[GGA-PBE] dihafnium sulfide [Cmcm], Cl-for-S substitution (Cl_S), doped at 1 in 8, biaxially strained by -0.75% in the (11-20) plane: electronic DOS in a window of about ±0.4 eV centered on the Fermi energy = 0.476 states/eV per atom
[GGA-PBEsol] SnHfS₃ [Pnma], (010) surface plane, film thickness 5.5 Å: ionisation energy = 5.66 eV
[GGA-PBE] CuAl [P-6m2], Li substituting for Cu, 1 in 18: ΔE_sub = -0.11 eV
[HSE] CdI2, S substituting for I in a sheet, under +1% of biaxial strain in its plane, 4.17% S: ionisation energy = 6.98 eV
[GGA-PBE] VTaSe₄ [P-6m2], neutral vanadium antisite on the Ta site, 24-atom simulation cell, -0.8% equibiaxial strain parallel to (0001): electronic DOS in a window of about ±0.4 eV centered on the Fermi energy = 0.497 states/eV per atom, spin polarisation of the electronic states near the Fermi level = -14.22 %, total spin moment per cell = 5.301 μB, highest spin magnetic moment among all atomic sites = 1.392 μB
[GGA-PBE] ordered Hg₀.₂₅Zn₀.₇₅S [Cm], (010) surface plane, film thickness 7.9 Å: theoretical energy gap = 1.92 eV
[SevenNet-0 (machine-learned potential)] Sr2HfTiO6 [I4/m]: ω_max(Γ) of the simulation cell = 793.0 cm^-1
[GGA-PBEsol] trirutile MgBi₂O₆: incompressibility = 134 GPa
[PET-OMAD-S (machine-learned potential)] monoclinic dicopper tin trisulfide: cell volume per atom = 19.5 Å^3/atom; vs experimental value: volume 20.06 Å³/atom (293 K, diffraction)
[GGA-PBEsol] PtPdSi₂ [Pmc2₁], (010) surface plane, film thickness 18.2 Å (remark: doubtful: it includes the strain energy of another functional's geometry): γ_surf = 2.24 J/m^2
[LDA] ordered Hf₀.₅Zr₀.₅S₂ [C2/m]: theoretical smallest direct gap = 0.576 eV
[GGA-PBE] tungsten(IV) oxide [P2₁/c]: mean nearest-neighbour (NN) distance of tungsten for a coordination number of 7 = 2.090 Å
[GGA-PBEsol] Zn₄SSeTe₂ [P-42m], neutral vacant Se site (Va_Se), vs. pure elements, 32 atoms/cell: energy of formation = 3.25 eV
[LDA] magnesium metagermanate [C2/m], (001) surface plane, film thickness 12.5 Å: conduction band minimum below the vacuum level = 4.25 eV
[GGA-PBEsol] CdSnSbBi [R3m], (11-20) surface plane, film thickness 7.0 Å: electronic DOS in a window of about ±0.2 eV centered on the Fermi energy = 0.525 states/eV per atom
[HSE06@PBE] fluorite-type plumbous fluoride, (111) surface plane, film thickness 13.8 Å: ionisation energy = 7.86 eV